Simulation summary

We ran rev-vdW-DF2 on mercury sulfide (HgS) in No. 63 and found that its atomic volume is 22.3 Å3/atom. Measurements on HgS (F-43m) find a volume of 25.05 Å³/atom (diffraction).